Calculated properties

According to r2SCAN meta-GGA, As substituting for Hg in Cd2HgSe3 (space group Imm2) (1 in 5) has a unit cell dimension a of 4.384 Å, a b of 13.11 Å, a unit-cell parameter c of 6.112 Å, an average bond length at the dopant site (4 nearest neighbors) of 2.697 Å and a ΔV_atom/V_atom of 0.677 %.
At the HSE06 hybrid DFT level, the Seᵢ (q = 0) defect in YTlSeTe (space group P6̄m2) (32-atom supercell) shows a largest displacement magnitude among host-lattice atoms of 2.047 Å.
At the HSE06 hybrid DFT level, the Cl_Se defect (next to 3 Cd and 1 Zn) in Cd₂ZnSeTe₂ (space group P3m1) (1/6 substitution) shows a calculated largest gap near EF of 0.671 eV and a calculated HOMO-LUMO gap of 0.000 eV.
At the r²SCAN+SOC level, the Va_Sc (q = 0) defect in ScZrZn₂ (space group Fm3̄m) (32-atom supercell) shows a DOS near EF (about ±0.4 eV) of 0.779 states/eV per atom.
According to MS-B86bl, CdZnS₂(110) surface (space group Pmn2₁) (13.7 Å thick film) has an ionization potential (IP) of 5.88 eV.
At the mBEEF level, the Va_Al (q = 0) defect (12-fold site) in UFe₄Al₈ (space group C2/m) (26-atom supercell) shows a DOS near EF (about ±0.4 eV) of 0.714 states/eV per atom, a spin polarization near EF of -3.24 %, a net spin magnetic moment per cell of 18.17 μ_B and a largest local magnetic moment (spin contribution) of 2.108 μ_B.
According to r²SCAN+D3(BJ), a freestanding sheet of CaHI (space group P4/nmm) (2-layer slab) has an ionization potential (IP) of 6.72 eV.
At the HSE06 hybrid DFT level, the As_Se defect (site 2 of 2) in Cd₃SSe₂ (space group P31m) (1/12 substitution) (remark: doubtful) shows a net spin magnetic moment per cell of 1 μ_B and a largest local magnetic moment (spin contribution) of 0.215 μ_B.
At the DFT (PBEsol) level, GaAl₃AsSb₃(112̄0) surface (space group P3m1) (8.5 Å thick film) shows an ionization potential (IP) of 5.10 eV.
At the SevenNet-0 (machine-learned potential) level, MoB (space group Pnma) shows a heat of formation of -0.61 eV atom⁻¹. Experimentally, MoB (I41/amd) has a formation enthalpy of -104 kJ/mol (at 298 K).
According to WC, the (110) face of anatase (TiO₂) (6.7 Å thick film) has a calculated minimum vertical band gap of 2.200 eV. Measurements on bulk TiO2 (anatase, I41/amd) find a smallest direct gap of 3.5 eV.
At the DFT (PBEsol) level, PdCu₅(100) surface (space group Cmmm) (5.5 Å thick film) shows a surface energy γ of 1.85 J/m2.
According to SevenNet-0 (machine-learned potential), the Va_F (q = 0) defect (next to 8 F, 2 La, 1 Na and 1 Sr) in NaSrLaF₆ (space group P3) (27-atom supercell, elemental reference states) has an energy of formation of 5.78 eV.
At the PBEsol+D3 level, the I_Se defect in CsCuCdSe₂ (space group Cmme) (1/12 substitution) (remark: doubtful: the moment doesn't fit the electron count, so bands are partly filled on this k-mesh) shows a net spin magnetic moment per cell of 0.666 μ_B and a largest local magnetic moment (spin contribution) of 0.119 μ_B.
According to PBEsol+SOC, Rb₂MnI₆(111) surface (space group Fm3̄m) (12.8 Å thick film) (remark: doubtful) has a work function of 5.28 eV.
At the HSE06 hybrid DFT level, V₂RhPd₂(110) surface (space group I4/mmm) (3.8 Å thick film) shows a calculated band gap of 0.00 eV.
According to DFT (PBEsol), the Va_Ta (q = 0) defect (next to 6 Mo and 8 Ta) in Ta₃Mo₂ (space group R3̄m) (35-atom supercell, Ta-rich conditions) has an energy of formation of 4.97 eV.
According to DFT (PBEsol), Ba₂HgO₂Br₂ (space group C2/m) has a heat of formation of -2.08 eV atom⁻¹.
At the optB86b-vdW level, Fe6ZrGe4 (space group R-3m) (remark: not the ground state; doubtful: it includes the strain energy of another functional's geometry) shows a heat of formation of -0.23 eV atom⁻¹.
At the HSE06 hybrid DFT level, Rh₃Cu₇ (space group C2/m) shows a DOS near EF (about ±0.2 eV) of 0.504 states/eV per atom.
At the HSEsol level, In₃GaAl₂N₆(100) surface (space group C2) (9.9 Å thick film) shows a conduction band minimum below the vacuum level of 4.01 eV.
At the HSE06 hybrid DFT level, the W_Sb defect (5-fold site) in stibnite (Sb₂S₃) (1/16 substitution) (remark: doubtful: it includes the strain energy of another functional's geometry) shows an energy of substitution of 0.91 eV.
At the HSE06 hybrid DFT level, TaNi₄Ga(100) surface (space group C2/m) (6.4 Å thick film) (remark: doubtful: it includes the strain energy of another functional's geometry) shows a surface energy γ of 1.94 J/m2.
At the HSE06+D3(BJ) level, a sheet of Hf2SSe3 (space group P21/m) (1 layer) shows an ionization potential (IP) of 6.25 eV.
At the DFT (PBEsol) level, HfNbPd (space group P4/nmm) shows a mean atomic volume of 17.6 Å³ per atom.
At the DFT-LDA level, Nb₂TeS₂ (space group Cm) (remark: doubtful: it includes the strain energy of another functional's geometry) shows a heat of formation of -0.95 eV atom⁻¹.
According to r2SCAN meta-GGA, the Cu_Pt (q = 0) defect in Rh₂PtCuAl₈ (space group C222) (48-atom supercell) has a DOS near EF (about ±0.4 eV) of 0.378 states/eV per atom.
According to DFT (PBEsol), the Ga_Ni defect in Na₂NiO₂ (space group Cmc2₁) (1/6 substitution) has a calculated largest gap near EF of 0.550 eV and a calculated HOMO-LUMO gap of 0.000 eV.
According to rVV10, Cu substituting for Hf in 1T-HfS2 (space group P-3m1) (1 in 9) (remark: doubtful) has a net spin magnetic moment per cell of 0.309 μ_B and a largest local magnetic moment (spin contribution) of 0.065 μ_B.
According to r2SCAN meta-GGA, the Mn_Cd defect (next to 3 S and 1 Te) in Cd₃S₂Te (space group Cm) (1/15 substitution) has a unit cell dimension a of 7.421 Å, a b of 12.94 Å, a unit-cell parameter c of 4.308 Å, an average bond length at the dopant site (4 nearest neighbors) of 2.519 Å and a ΔV_atom/V_atom of -0.935 %.
According to HSE06 hybrid DFT, a slab cut parallel to the (010) plane of Ti₄Fe₂As₃ (thickness ≈ 11 Å, indexed as {10-10} in the underlying hexagonal cell, Zr substituted for the outermost Ti) (remark: doubtful) has a work function of 3.50 eV.
At the PET-OMat-S (machine-learned potential) level, Hf5MoFe4 (space group P4/mmm) shows a heat of formation of -0.25 eV atom⁻¹.